DFT results

* SnRbSb [R3m]: PBEsol+D3(BJ) volume 35.8 Å³ per atom
* HfBaN2 [I-42d]: HSE06 volume 19.1 Å³ per atom
* Ca2ICl3 [Cm]: rVV10 volume 31.4 Å³ per atom
* Zn3Cd2S2Te3 [R3m], at p = 0.5 GPa: PBEsol volume 26.3 Å³ per atom
* RuCaSr2O6 [I4/m]: SevenNet-0 (machine-learned potential) volume 14.0 Å³ per atom
* ZnNiLa2 [Fm-3m]: r2SCAN+rVV10 volume 23.9 Å³ per atom
* B2 RuV [Pm-3m], (110)-plane biaxial strain: -1.5%: TM volume 13.2 Å³ per atom [measured: unstrained RuV (Pm-3m): volume 13.37 Å³/atom (diffraction)]
* GaAs [P6_3/mmc]: PBEsol volume 18.9 Å³ per atom [measured: GaAs (F-43m): volume 22.59 Å³/atom (diffraction)]
* HfYSbO6 [P312]: PBEsol volume 13.1 Å³ per atom
* AgPd2Lu [P4/mmm]: r2SCAN+D3(BJ)-ATM+SOC volume 17.0 Å³ per atom
* GeS2 [Pnnm]: SCAN volume 22.1 Å³ per atom [measured: GeS2 (I-42d): volume 22.88 Å³/atom (diffraction)]
* Cd2SeTe [I-42d]: Stillinger-Weber (force field) volume 30.7 Å³ per atom
* AlAg2Ba2 [Immm]: rVV10 volume 30.7 Å³ per atom
* B2Cl3I3 [Pm], at p = 4.5 GPa: LDA volume 23.9 Å³ per atom
* CdCu2GeS3Se [Cm]: r²SCAN volume 20.6 Å³ per atom
* In2Cu2Co2TiZr [P-4m2], (110)-plane biaxial strain: +0.8%: PBEsol volume 14.8 Å³ per atom
* PtLa2O2 [I4/mmm]: r²SCAN volume 20.0 Å³ per atom
* TlYTe2 [R-3m]: PBEsol volume 32.9 Å³ per atom
* Zn2SrF6 [P-31m]: WC volume 14.2 Å³ per atom
* fcc Pd: r²SCAN volume 15.0 Å³ per atom [measured: volume 14.75 Å³/atom (diffraction)]
* AgBiO2 [C2/m]: HSE06 volume 19.1 Å³ per atom
* CoRuVSi3 [R3m], at p = 12 GPa: SevenNet-l3i5 (machine-learned potential) volume 13.2 Å³ per atom
* SnTi3 [Pm-3m], -0.5% [111] uniaxial strain: vdW-DF-cx volume 17.4 Å³ per atom
* PbSnGe2 [Pmc2_1]: PET-OMat-S (machine-learned potential) volume 31.7 Å³ per atom
* Hf3TaN [Pm-3m]: HSE06 volume 17.6 Å³ per atom
* Mn5S2Te3 [R3m]: PBEsol (remark: not the ground state) volume 25.3 Å³ per atom
* HgMgS2 [Cm]: N12 volume 23.6 Å³ per atom
* BaSrFeTaO6 [F-43m]: PBE0 (remark: not the ground state) volume 12.9 Å³ per atom
* GaNaTe2 [P-3m1]: PBEsol volume 26.9 Å³ per atom
* MgAg2Cu [I4/mmm], -2.4% biaxial strain in the (110) plane: r2SCAN+SOC volume 15.6 Å³ per atom
* Al3Mn5 [Im-3m]: PBEsol volume 11.9 Å³ per atom
* Sn6STe5 [P-3m1]: PBEsol volume 29.7 Å³ per atom